Calculated properties

With PET-MAD-S 1.6 (machine-learned potential), we obtain for Y4PTe3 [Pm-3m] an atomic volume of 27.6 Å^3/atom. Calculations on In<sub>2</sub>NAs [P3m1] ((0001) plane strained biaxially by -0.5%) with PBE+D3 yield an atomic volume of 21.9 Å^3/atom. With PBEsol, we obtain for LiLaBi<sub>2</sub> [P4/nmm] an atomic volume of 27.3 Å^3/atom. Experiment gives unstrained IrMn (P4/mmm) a volume of 13.53 Å³/atom (diffraction). With SevenNet-l3i5 (machine-learned potential), we obtain for L10-ordered IrMn ((110) plane strained biaxially by +1.2%) an atomic volume of 13.1 Å^3/atom. Calculations on Co<sub>3</sub>NiGe<sub>4</sub> [R3] with PBEsol yield an atomic volume of 12.2 Å^3/atom. With MACE-MPA-0+D3(BJ) (machine-learned potential), we obtain for ordered Ga<sub>0.5</sub>Al<sub>1.5</sub>O<sub>3</sub> [R32] (ordered R32 structure with 50% unlike-atom pairs) an atomic volume of 8.9 Å^3/atom. With PBE, we obtain for WMoN2 [Cc] (-2% biaxial strain in the (001) plane) an atomic volume of 9.9 Å^3/atom. With PBEsol, we obtain for ordered Hf<sub>0.5</sub>Ti<sub>0.5</sub>VN<sub>2</sub> [P2/m] an atomic volume of 9.4 Å^3/atom.